Calculated properties

DFT-r2SCAN gives Cr3Ga (100) [Fm-3m] a γ_surf of 1.9 J m-2. DFT-r2SCAN predicts that MgAl2O4 spinel (311) (remark: may be polar) has a γ_surf of 2.0 J m-2. In experiments on MgAl2O4 (spinel, Fd-3m), the mean surface energy is 1.8 J/m² (surface enthalpy, average over faces, derived indirectly, oxide melt solution calorimetry). DFT-r2SCAN gives CdTiN2 (210) [Pna21] (remark: may be polar) a γ_surf of 1.7 J m-2. DFT-r2SCAN gives BAsO3 [Pna21] (gap: HSE06, wavelength: 355, thickness: 500) a calculated Kane energy E_P of the lowest direct interband transition of 0.39 eV. PBE0 gives AcZrNbO6 [P21/c] an atomic volume of 15 Å³/atom. DFT-r2SCAN gives PrAu2Al3 [P6/mmm] an E_f of -0.7 eV per atom. DFT-r2SCAN predicts that MgAl2SiN4 [I-42m] has a high-frequency dielectric constant ε_∞ (r2SCAN) of 4.21. DFT-HSE06 predicts that K2AgAlAs2 [Cmce] has a calculated smallest direct gap of 1.32 eV, a ρ of 3.95 g cm⁻³ and a formation energy with respect to competing phases of 15 meV per atom. r2SCAN+rVV10 predicts that NaNO [C2/m] has an atomic volume of 11 Å³/atom. DFT-r2SCAN predicts that Zr2As3Se [P4mm] has a net spin moment of 0.0 μB/atom. r2SCAN+rVV10 predicts that Ga2SbAs [Pmn21] has an elastic shear modulus of 40 GPa and an elastic modulus (E) of 98 GPa. DFT-r2SCAN predicts that Al3BS6 [P21] has an atomic volume of 19 Å³/atom. r2SCAN, quasi-harmonic to first order gives ZrSn3O8 [Immm] an α_V/3 at room temperature (r2SCAN) of 3.2 10⁻⁶/K, a mean α_L (r²SCAN, 300–1000 K) of 4.4 10⁻⁶/K, an average Grüneisen parameter at room temperature (r2SCAN) of 0.75 and a r2SCAN thermal pressure coefficient at room temperature of 1.90 MPa/K. fully quasi-harmonic phonons in HSE06 (with r2SCAN's k-mesh correction) gives CuAl2-type Ta2Ni [I4/mcm] a HSE06 fully quasi-harmonic mean linear CTE at room temperature of 6.5 10⁻⁶/K. r2SCAN+DMFT at 600 K with a fixed double counting, paramagnetic, from the conductivity under 0.5 eV predicts that ErCoB4 [Pbam] (double counting: fixed, bands: r2scan, kelvin: 600, wavelength: 5000) has an effective plasma frequency ω_p from the DMFT optical spectral weight below 0.5 eV of 3.12 eV. r2SCAN+rVV10, with independent particles predicts that chalcopyrite InGaSb2 (gap: own, wavelength: 365, period: 100, width: 30, height: 150) has an index of refraction of the film at 365 nm of 4.04 and an optical constant k of the film at 365 nm of 2.34. phonons alone in r2SCAN, at 300 K predicts that YNiZnSi2 [I-4m2] has an electron MFP at room temperature from r²SCAN of 16.6 nm. HSE06, on the structure from r2SCAN predicts that LiTaO3 [Pnna] has a high-frequency dielectric constant (HSE06) of 3.98. Experimentally, LiTaO3 (R3c) has an electronic permittivity of 4.527 (single crystal, along c, 300 K, polarized infrared reflectivity). an index that was given by hand predicts that Zr6RuOs2 [I4/mcm] (gap: HSE06, wavelength: 365, period: 100, width: 30, height: 150) (remark: with an index that was given by hand) has a WGP extinction ratio at 365 nm of 39.5 dB, a wire-grid polarizer transmittance at 365 nm of 63 %, an index of refraction of the film at 365 nm of 3.30 and an optical constant k of the film at 365 nm of 2.62. DFT-r2SCAN predicts that NaCl-type DySb has an atomic volume of 30 Å³/atom. Measurements on DySb (Fm-3m) find a volume of 29.12 Å³/atom (diffraction). DFT-r2SCAN predicts that HBO2 [P21] has a piezoelectric d coefficient for hydrostatic loading of 2.5 pC/N, a minimum principal piezoelectric strain coefficient for a field along the polar axis of -1.2 pC/N, a highest piezoelectric charge constant in shear of 7.9 pC/N, a largest squared coupling factor of the thickness-shear mode of 10.8 % and a sensor FOM (clamped thin film) of 8.6 GV/m. r2SCAN+rVV10 predicts that BiAlSe2 [R-3m] has a ρ of 6.59 g cm⁻³, a formation energy with respect to competing phases of 71 meV per atom, a cohesive energy of 3.60 eV per atom and a D(E_F) of 0.12 per eV per atom. DFT-r2SCAN gives Ag2CrF6 [P321] a net spin moment of 0.2 μB/atom. Meep, on r2SCAN+rVV10 with the gap of G0W0 from r2SCAN gives Zn2SiSe4 [I-4] (gap: G0W0, wavelength: 532, pitch: 239, height: 266) an efficiency η of a metalens zone (λ = 532 nm) of 68 %.